Computed values

Experimentally, HgF2 (Fm-3m) has a volume of 14.17 Å³/atom (diffraction). BEEF-vdW predicts that HgF2 [Fm-3m] has a mean atomic volume of 15.4 Å³/atom. Experimentally, CeRhAs (Pnma) has a bulk modulus of 70 GPa (250 K, synchrotron powder XRD in a diamond anvil cell to 2.5 GPa). BLYP predicts that CeRhAs [Pnma] has a bulk modulus K of 86 GPa.